With DFT (PBEsol), we obtain for tetragonal Zr2RuGe2 in P4/mbm, tetragonal an elastic constant C33 of 242.2 GPa, an elastic constant C44 of 109.1 GPa, a Poisson's ratio νH in the Hill approximation of 0.290, an isotropic aggregate VP of 5.795 km s⁻¹, a transverse wave speed cT in a polycrystalline solid of 3.152 km s⁻¹ and a Debye temperature ΘD from the average sound velocity of 406.4 K.
Calculations on orthorhombic CsNaPtAs2 in Cmcm, orthorhombic with HSE06 hybrid DFT yield a ΔEf of -0.6 eV per atom.
Calculations on monoclinic Ca3Mg7Zn4 in C2/m, monoclinic with r2SCAN+D3(BJ) yield a DOS within ~0.4 eV of EF of 0.513 states/eV per atom.
With HSE06@PBE, we obtain for neutral Al on the Ga site (site 2 of 2) in orthorhombic ordered Ga0.75Al0.25As in Pmm2, orthorhombic (supercell size: 32 atoms) a calculated largest gap near EF of 1.557 eV and a calculated energy of the lowest unoccupied state relative to the highest occupied state of 1.557 eV. Experiment gives Ga0.75Al0.25As (alloy, F-43m) a band gap of 1.81 eV (film, 300 K, direct, reflectivity).
Calculations on Fe2Ge in I4/mmm with DFT (PBEsol) yield a cell volume per atom of 12 Å^3/atom.
With DFT (PBEsol), we obtain for P substituting for S (site 2 of 2) in Ge3STe2 in P1 (1 in 8) an a-axis length of 4.202 Å, a b-axis lattice constant of 7.059 Å, a lattice constant c of 10.54 Å, an average distance from the impurity site to the 3 nearest atoms of 2.486 Å and a change in cell volume per atom of -0.918 %.
Calculations on P incorporated on the Bi sublattice (site 2 of 2) in triclinic BaBiO3 in P-1, triclinic (1/6 substitution) with DFT (PBEsol) yield an a-axis length of 6.050 Å, a b-axis lattice constant of 6.054 Å, a lattice constant c of 6.180 Å, an average distance from the impurity site to the 6 nearest atoms of 1.877 Å and a change in cell volume per atom of -2.959 %.
With M06-SX, we obtain for In2Ga4TeS3Se2 in Cm a calculated VBM–CBM gap of 2.0 eV.
Calculations on a nanosheet of rhombohedral RaGa2Br6 in R3, rhombohedral (N = 2 layers) with HSE06+D3(BJ) yield a calculated VBM–CBM gap of 4.3 eV.
Calculations on Pb incorporated on the Au sublattice in orthorhombic RbKAuSb in Amm2, orthorhombic (1/8 substitution) with r2SCAN+rVV10 yield a net magnetic moment of the simulation cell (spin only) of 1 Bohr magnetons and a largest atomic spin magnetic moment of 0.247 Bohr magnetons.
Calculations on Li incorporated on the Cu sublattice in kaliochalcite (KH3Cu2S2O10) (1/4 substitution) with WC (remark: doubtful: the moment doesn't fit the electron count, so bands are partly filled on this k-mesh) yield a net magnetic moment of the simulation cell (spin only) of 3.613 Bohr magnetons and a largest atomic spin magnetic moment of 0.737 Bohr magnetons.
Calculations on tetragonal TiPd2(001) surface in I4/mmm, tetragonal (17.2-Å-thick slab) with optB88-vdW yield an electron work function of 4.6 eV.
Calculations on Sn incorporated on the Ge sublattice in orthorhombic Ag2CdGeS4 in Pna21, orthorhombic (1/4 substitution) with DD-RSH-CAM yield a calculated largest gap near EF of 2.270 eV and a calculated energy of the lowest unoccupied state relative to the highest occupied state of 2.270 eV. Experiment gives undoped Ag2CdGeS4 (Pna21) a band gap of 2.32 eV (UV/vis/NIR diffuse reflectance).
With r2SCAN meta-GGA, we obtain for a (001) surface slab of Ba2CuP2O8 (approximately 13 Å thick) (remark: not the ground state) a total magnetic moment per atom of 0.1 μ_B/atom.
With DFT (PBEsol), we obtain for a neutral Fe vacancy (site 2 of 4) in Fe13Si3 in Pm-3m (32-atom cell) a mean outward NN displacement Δr around the defect of -0.072 Å and a largest host-atom relaxation distance of 0.072 Å.
Calculations on Ag2In2STeSe2 in C2 with HSE06 hybrid DFT yield a Debye temperature ΘD from the average sound velocity of 183.9 K.